Calculated properties

Compound & Space group & System & Functional & Remark & Result & observed \\
\hline
HfPtMn & I4mm & - & HSE06 & - & volume per atom 17.5 Å³/atom & - \\
TiS3 & P21/m & - & SCAN+rVV10 & doubtful & mh* (harmonic average over directions) 0.684 m_e & hole mass 0.37 m_e (along a, nano-ARPES) \\
cubic KLaHf₂O₆ & Fm3̄m & - & PBEsol & - & computed Eg (direct) 2.852 eV & - \\
tetragonal SrLaF₅ & P4/mmm & - & GW (G0W0@PBEsol) & - & computed Eg (direct) 8.553 eV & - \\
rhombohedral Cd₆Cu & R3̄ & cell parameters taken from Ag₆Cu & r2SCAN & - & average distance from each atom to its closest neighbor 2.766 Å; mean bond length between the Cd site and its 12 nearest neighbours 2.863 Å & - \\
Cd3Mg4SSe6 & Cm & - & PBEsol & doubtful & mh* (harmonic average over directions) 0.402 m_e & - \\
trigonal Nb₂Co₈NiGa & P3m1 & - & PBEsol & - & density of electronic states g(E) within roughly 0.4 eV on either side of the Fermi level 1.365 states/eV per atom; spin polarization ratio near the Fermi energy -13.70 %; max. atomic spin moment ms 1.236 μ_B & - \\
monoclinic PbSe₃ & P2₁/m & - & LDA & - & frequency of the lowest Γ-point optical mode (negative values denote imaginary frequencies) 33.87 cm^-1 & - \\
rhombohedral Na₂LiAu₃C₆ & R32 & - & HSE06 & - & computed Eg (direct) 2.973 eV; median optical transition energy E_med 6.441 eV & - \\
tetragonal Ba₂FePbS₆ & P4/mmm & - & MACE-MPA-0 (machine-learned potential) & - & volume per atom 25.3 Å³/atom & - \\
tetragonal Nb₄CrMoB₄ & P4/m & - & LDA & - & density of electronic states g(E) within roughly 0.2 eV on either side of the Fermi level 0.331 states/eV per atom & - \\
triclinic C₁₇H₁₅NO₄ & P1 & 1.5 GPa & HSE06+D3 & - & computed Eg (direct) 3.496 eV & - \\
rhombohedral Ta₆Pt₇ & R3̄m & - & PET-OMat-S (machine-learned potential) & - & volume per atom 16.9 Å³/atom & - \\
tetragonal MnPd₅As & P4/mmm & (001)-plane biaxial strain: -3%, cell clamped out of plane & v2-sregTM & not the ground state & net magnetization 0.00 μB/atom & - \\
tetragonal Cu₂SiS₄ & I4̄2m & - & SOGGA & - & density of electronic states g(E) within roughly 0.2 eV on either side of the Fermi level 0.713 states/eV per atom & - \\
monoclinic MgHg₂S₃ & Cm & Imm2 ordering & SCAN+rVV10 & - & ΔE relative to the Cc configuration 0.096 meV per atom & - \\
orthorhombic K₂PdH₃Cl & Amm2 & - & r2SCAN & doubtful: two programs disagree under PBEsol & refractive index at 193 nm 1.406 & - \\
TiAgGa & P63/mmc & - & rSCAN & - & density of electronic states g(E) within roughly 0.2 eV on either side of the Fermi level 0.857 states/eV per atom & - \\
S & Cmcm & - & PET-OMAD-S+D3(BJ) (machine-learned potential) & - & volume per atom 20.7 Å³/atom & S (Fddd): volume 25.52 Å³/atom (diffraction) \\
tetragonal EuFCl & P4/nmm & under uniaxial strain of +2% in the [001] direction, other dimensions fixed & PBEsol & - & max. atomic spin moment ms 6.675 μ_B; E_strain 1.342 meV per atom; uniaxial stress (tension positive) 1.564 GPa & - \\
tetragonal Pt₄CoAl₅ & P4/mmm & - & r2SCAN & - & net magnetization 0.08 μB/atom & - \\
Li2MnCl4 & I-42m & +1.6% biaxial strain in the (001) plane & r2SCAN & - & max. atomic spin moment ms 4.277 μ_B & - \\
tetragonal TaNbPd₃ & P4mm & cell parameters taken from TaNbNi₃ & r2SCAN & - & density of electronic states g(E) within roughly 0.2 eV on either side of the Fermi level 0.595 states/eV per atom & - \\
monoclinic K₂PbZn₂S₄ & C2/m & - & r2SCAN & - & computed bandgap 1.89 eV & - \\